Task: estimate the DFT-r2SCAN result for ZrCo2Zn (space group No. 225).
Answer: calculated band gap 0.00 eV

Q: What does DFT-HSE06 give for Y2HfO5 (space group No. 12)?
A: The calculated band gap is 5.17 eV.

Q: What does r2SCAN0 give for MgBeF4 (space group No. 88)?
A: The calculated band gap is 11.75 eV.

Task: estimate the DFT-HSE06 result for Ca2HfO4 (space group Pbam).
Answer: calculated band gap 5.48 eV

Q: What does r2SCAN+rVV10 give for NaBiS2 (space group C2/c)?
A: The calculated band gap is 1.02 eV.
In the lab, NaBiS2 (alloy, Fm-3m) shows a band gap of 1.4 eV (nanostructure, optical absorption).

Task: estimate the DFT-HSE06 result for KBiP2Se6 (space group No. 4).
Answer: calculated band gap 2.51 eV

Task: estimate the DFT-PBE result for LuNi2Al3 (space group P6/mmm).
Answer: calculated band gap 0.00 eV

Task: estimate the DFT-r2SCAN result for K2WO4 (potassium orthotungstate) (space group No. 12).
Answer: calculated band gap 5.23 eV